Mg2 Pb1 S4 Zn1 [P3m1, no. 156]; DD-r2SCANH; calculated direct gap Eg,dir 2.797 eV
Cs2 I3 Tl1 [Immm, no. 71]; CAM-B3LYP; calculated direct gap Eg,dir 6.909 eV
As1 O6 Sb1 Sr1 [P312, no. 149], under +1.5% shear between [1-100] and [0001]; HSE06; calculated direct gap Eg,dir 5.169 eV; median optical transition energy 11.94 eV
tetragonal scheelite BiVO4; PBEsol; calculated direct gap Eg,dir 2.123 eV
CH3I [P21/c, no. 14]; HSE06+D3(BJ); calculated direct gap Eg,dir 4.453 eV; hole effective mass mh* harmonically averaged over directions 1.723 m0
Al3 Ga2 In1 N6 [P1, no. 1]; HSE06; calculated direct gap Eg,dir 3.441 eV; median optical transition energy 8.786 eV
KNaLiAu3P2 [R3m]; HSE06; calculated direct gap Eg,dir 0.937 eV; median optical transition energy 2.361 eV
ordered Cd0.4Zn0.6Se0.6Te0.4 [R3m, no. 160], at the lattice parameters of Hg2Zn3Se3Te2; GW (G0W0@r2SCAN); calculated direct gap Eg,dir 0.980 eV
Cd5 S1 Se4 Sn1 Te1 [Cm, no. 8], at the lattice parameters of Pb5SnSTeSe4; HSE06; calculated direct gap Eg,dir 1.617 eV
B2NP, sheet; r²SCAN; calculated direct gap Eg,dir 2.141 eV
As1 Nb9 O25 [P4/n, no. 85], under uniaxial strain of -1.5% in the [110] direction; HSEsol; calculated direct gap Eg,dir 3.835 eV
MoO3-II [P21/m], +1.5% shear strain between [100] and [010]; B1WC; calculated direct gap Eg,dir 4.102 eV; median optical transition energy 7.083 eV [measured: MoO3 (orthorhombic alpha-MoO3, Pnma): smallest direct gap 3.2 eV (nanostructure, diffuse reflectance spectroscopy)]
ordered CdBe2Se1.5S1.5 [P1, no. 1]; HSE06; calculated direct gap Eg,dir 3.606 eV
scheelite LuVO4, under uniaxial strain of +0.8% in the [100] direction; PBEsol; calculated direct gap Eg,dir 2.476 eV [measured: unstrained LuVO4 (I41/amd): band gap 3.79 eV (normal-incidence reflectance maximum)]
Cu1 Lu1 O2 [R-3m, no. 166], under uniaxial strain of -0.8% in the [1-100] direction; HSE06; calculated direct gap Eg,dir 4.133 eV; E_strained − E_unstrained 0.620 meV atom⁻¹; longitudinal stress in uniaxial tension (+) or compression (−) -1.310 GPa
LaFBr2 [R3m], on the lattice of LaFI2; rev-vdW-DF2 (remark: doubtful: two programs disagree under rev-vdW-DF2); calculated direct gap Eg,dir 3.660 eV
AgAlSe2 [P-4m2], +3% biaxial strain in the (001) plane; PBEsol; calculated direct gap Eg,dir 0.497 eV [measured: unstrained AgAlSe2 (I-42d): band gap 2.7 eV (powder, diffuse reflectance)]
F6 Pb1 Rb1 Rh1 [F-43m, no. 216], under 2 GPa pressure; HSEsol; calculated direct gap Eg,dir 4.032 eV
C6H5IN2 [P-1, no. 2]; EV93; calculated direct gap Eg,dir 1.174 eV
In2Ti2O7 [C2/m]; DD-r2SCANH; calculated direct gap Eg,dir 5.711 eV
gamma-TeO2, under uniaxial strain of -2% in the [001] direction; rVV10 (remark: doubtful: it relaxed to a cell whose proportions differ from the given one's by over 8%); calculated direct gap Eg,dir 2.945 eV [measured: unstrained TeO2 (alpha-TeO2 (paratellurite), P41212): smallest direct gap 3.79 eV (powder, diffuse reflectance spectroscopy)]
Br3 Cl1 K2 Pd1 [Amm2, no. 38]; HSE06; calculated direct gap Eg,dir 2.708 eV; median optical transition energy 9.514 eV
N3 P1 Si2 [P21, no. 4], at the lattice parameters of Ge2PN3; GW (G0W0@HSE06); calculated direct gap Eg,dir 3.257 eV; median optical transition energy 7.061 eV
stannite-type Cu2ZnSiTe4, under uniaxial strain of +1.5% in the [110] direction; HSE06; calculated direct gap Eg,dir 1.087 eV [measured: unstrained Cu2ZnSiTe4 (tetragonal, I-42m): band gap 1.47 eV]